According to LAK, ordered Sc0.75In0.25N in Pm-3m, no. 221 ((001)-plane biaxial strain: -1%) has a volume of 11.9 Å³/atom.
According to rVV10, TaMoWReSe8 in Pmm2 has a volume of 21.6 Å³/atom.
According to MACE-MPA-0 (machine-learned potential), In7Te10 (indium telluride) in R32, no. 155 ((0001)-plane biaxial strain: +1.5%) has a volume of 40.5 Å³/atom. As measured, unstrained In7Te10 (R32) has a volume of 35.52 Å³/atom (diffraction).
At the LDA level, Mg4RbPAs2 in P4/mmm, no. 123 shows a volume of 23.8 Å³/atom.